DFT results

FeSbO4 (iron antimonate) [P-42_1m, No. 113] was studied in r2SCAN+U, where its largest atom-resolved magnetic moment equals 4.01 μB, its saturation magnetic polarisation Js equals 0.00 T and its magnetic energy difference ΔE = E_other − EFM (lowest-energy other order) equals -87 meV per magnetic atom.
K2GeAs2 [Ibam] was studied in r2SCAN meta-GGA, where its volume equals 30.9 Å3/atom. In experiments on it, the volume is 30.58 Å³/atom (diffraction).
Within r2SCAN+U, La2MnFeO6 [P-1] is found to have a calculated lowest direct bandgap of 0.85 eV.
Y2CoAg [Fm-3m] was studied in DFT (PBE), where its largest atom-resolved magnetic moment equals 0.78 μB, its saturation magnetic polarisation Js equals 0.05 T, its absolute DOS spin polarization at EF equals 2 % and its magnetic energy difference ΔE = E_other − EFM (lowest-energy other order) equals 25.8 meV per magnetic atom.